Computed values

rev-vdW-DF2 predicts that 2H-MoTe2 in P63/mmc has a length of lattice vector a of 3.538 angstrom, a c of 14.13 angstrom, a mass per unit volume of 7.614 g/cm³, a mean nearest-neighbor separation of 2.729 angstrom and a mean layer spacing of 7.065 angstrom. As measured, it has a = 3.52, c = 13.91 Å (single crystal, 100 K, single-crystal X-ray diffraction) and a density of 7.7 g/cm³ (hexagonal, 298 K).